Calculated properties

Formula	Space group	Case	Functional	Remark	Result	observed
tetragonal BSbO₄	I4̄	-	PBEsol	-	formation energy per atom -1.69 eV per atom	-
InAl2P2As	P3m1	(11-20) surface, 8.0 Å film	PBEsol	-	mean NN distance 2.391 Å; film thickness (nucleus to nucleus) 6.751 Å; smallest interatomic separation 2.340 Å	-
(110) delta′-dititanium nitride surface	I4₁/amd	film 5.9 angstroms in thickness	SevenNet-l3i5 (machine-learned potential)	-	specific surface energy 1.97 J m-2	-
cubic Laves phase ZrW₂	-	neutral zirconium-site vacancy, calculated in a cell of 24 atoms	PBE	-	DOS within ~0.4 eV of EF 0.771 states/eV per atom	-
tetragonal Ru₂Al₃ intermetallic	I4/mmm	-	r2SCAN	-	DOS within ~0.4 eV of EF 0.280 states/eV per atom	-
(010) orthorhombic ordered PdSi₀.₅Ge₀.₅ surface	Pmc2₁	film 18.5 angstroms in thickness	PBEsol	-	DOS within ~0.2 eV of EF 0.379 states/eV per atom	-
scheelite SrWO4	I41/a	-	PBEsol	-	computed band gap Eg 4.45 eV	-
orthorhombic titanium molybdenum nitride (Ti₃MoN₂)	Imm2	-	MACE-MPA-0 (machine-learned potential)	-	bulk modulus 178 GPa	-
monoclinic lithium chromium sulfide (LiCrS₂)	C2/m	lead atom occupying a chromium lattice site, sublattice concentration 1/8	r2SCANh	doubtful: the moment doesn't fit the electron count, so bands are partly filled on this k-mesh	computed width of the largest electronic gap close to EF 0.352 eV; computed HOMO-LUMO gap 0.000 eV; net magnetic moment of the simulation cell (spin only) 3 μ_B; highest spin moment of any atom 2.967 μ_B	-
NaCl-type barium sulphide	-	lanthanum atom occupying a barium lattice site, doped with 25% lanthanum	r2SCAN	doubtful	net magnetic moment of the simulation cell (spin only) 0.249 μ_B; highest spin moment of any atom 0.079 μ_B	-
chalcopyrite copper aluminum sulfide	I4̄2d	-	PET-OMAD-S+D3(BJ) (machine-learned potential)	-	V/N 17.5 A^3/atom	volume 18.57 Å³/atom (diffraction)
rhombohedral Hf₃Si₃N₈	R3	germanium atom occupying a nitrogen lattice site (next to 2 Si), sublattice concentration 1/16	PBEsol	-	net magnetic moment of the simulation cell (spin only) 1 μ_B; highest spin moment of any atom 0.315 μ_B	-
(010) monoclinic MgCd₂SeTe₂ surface	Cm	film 4.5 angstroms in thickness	r2SCAN	-	ionization potential (IP) 5.98 eV	-
hexagonal VSSe	P6₃mc	-	LDA	-	computed band gap Eg 0.00 eV	-
trigonal cadmium manganese telluride (CdMnTe₂)	P3m1	-	r2SCAN	not the ground state; doubtful: it includes the strain energy of another functional's geometry	formation energy per atom -0.56 eV per atom	-
TiIn	P-6m2	(11-20) surface, 4.6 Å film	PBEsol	-	magnetic moment 0.40 μ_B/atom	-
hexagonal molybdenum thallium telluride (Mo₃TlTe₃)	P6₃/m	(0001) facet, film 9.1 angstroms in thickness	PBEsol	-	specific surface energy 0.91 J m-2	-
SnSi2CGe2	P3m1	-	PBEsol+D3(BJ)	doubtful: it includes the strain energy of another functional's geometry	formation energy per atom 0.26 eV per atom	-
trigonal AgCu₂ intermetallic	P3̄m1	(101̄0) facet, film 7.0 angstroms in thickness	PBEsol	doubtful: the k-mesh, or the interpolation on it, may be too coarse	DOS within ~0.2 eV of EF 0.287 states/eV per atom	-
cubic NbAl₁₂ intermetallic	Im3̄	(001) facet, film 7.6 angstroms in thickness	LDA	doubtful: it includes the strain energy of another functional's geometry	specific surface energy 1.27 J m-2	-
orthorhombic tungsten molybdenum silicide (WMo₂Si₆)	C222	neutral molybdenum-site vacancy, 36-atom supercell, elemental reference states	PET-OMAD-S (machine-learned potential)	-	energy of formation 3.11 eV	-
orthorhombic tungsten titanium vanadium oxide (W₂TiVO₈)	Cmmm	(010) facet, film 10.3 angstroms in thickness	PBE	doubtful	DOS within ~0.2 eV of EF 0.686 states/eV per atom	-
(112̄0) rhombohedral cesium hexafluorobismuthate surface	R3̄	film 4.0 angstroms in thickness	HSE06@PBE	-	E_vac − E_CBM 5.60 eV	-
3R-zirconium dichloride	-	nanosheet, 3L	PBE+rVV10L	-	computed band gap Eg 0.83 eV	-